Formula	Symmetry	Case	Theory	Remark	ω_max(Γ) [cm-1]	measured
orthorhombic Al3NbO7	Pnma, #62	-	r²SCAN	without LO-TO splitting	1069	-
tetragonal Sc5SiS4	I4/m, #87	-	PET-OMAD-S (machine-learned potential)	without LO-TO splitting	392	-
monoclinic As2Sb2Se3Te3	P2/m, #10	-	rVV10	without LO-TO splitting	191	-
rhombohedral W6Cu7	R-3m, #166	-	PET-OMat-S (machine-learned potential)	without LO-TO splitting	365	-
tetragonal La4Pd5In	P4/mmm, #123	-	PBEsol	without LO-TO splitting	144	-
Mg2Sn2SiO8	C2/m	-	MACE-MPA-0 (machine-learned potential)	without LO-TO splitting	796	-
PtGe4S2Te3	Cm	-	SevenNet-l3i5 (machine-learned potential)	without LO-TO splitting	308	-
half-Heusler NbIrGe	-	-	PBEsol	without LO-TO splitting	222	-
tetragonal LiYO2	P4/nmm, #129	-	MACE-MPA-0+D3(BJ) (machine-learned potential)	without LO-TO splitting	705	-
ScWN3	Pmc21	-	PET-MAD-S 1.6 (machine-learned potential)	without LO-TO splitting	921	-
C5H9NO3S	P1	at 3 GPa	HSE06+D3(BJ)	without LO-TO splitting	3506	C5H9NO3S (P1) at ambient pressure: highest zone-centre phonon = 3390 cm⁻¹ (FTIR)
trigonal Na2ThSb2	P-3m1, #164	-	MACE-MPA-0 (machine-learned potential)	without LO-TO splitting	171	-
Sr2Zn3GaSn4	P-4m2	-	PET-MAD-S 1.6 (machine-learned potential)	without LO-TO splitting	195	-
trigonal Co2PtAl3	P3m1, #156	-	SevenNet-0 (machine-learned potential)	without LO-TO splitting	415	-
tetragonal ordered Mo3Sn0.5Si0.5	P4/mmm, #123	-	PET-OMAD-S (machine-learned potential)	without LO-TO splitting	291	-
orthorhombic Ti4GeN2	Cmcm, #63	-	PET-OMat-S (machine-learned potential)	without LO-TO splitting	570	-
tetragonal VFeCoGe	P4mm, #99	-	MACE-MPA-0 (machine-learned potential)	without LO-TO splitting	246	-
rhombohedral TiGaF6	R-3, #148	-	SevenNet-0 (machine-learned potential)	without LO-TO splitting	540	-
tetragonal ZnLa5S8	I-4, #82	-	PBEsol	without LO-TO splitting	280	-
trigonal ordered MoS0.5Se1.5	P3m1, #156	(0001)-plane biaxial strain: +3%, cell clamped out of plane	rev-vdW-DF2	without LO-TO splitting	409	-
monoclinic TlTaO4	P2/c, #13	-	PBEsol	without LO-TO splitting	769	-
tetragonal Pt5CuSi	P4/mmm, #123	-	PBEsol	without LO-TO splitting	391	-
Lu2ScAlO6	C2/m	-	MACE-MPA-0 (machine-learned potential)	without LO-TO splitting	691	-
Ca3Al3Sn2NbO14	P321	-	MACE-MPA-0 (machine-learned potential)	without LO-TO splitting	758	-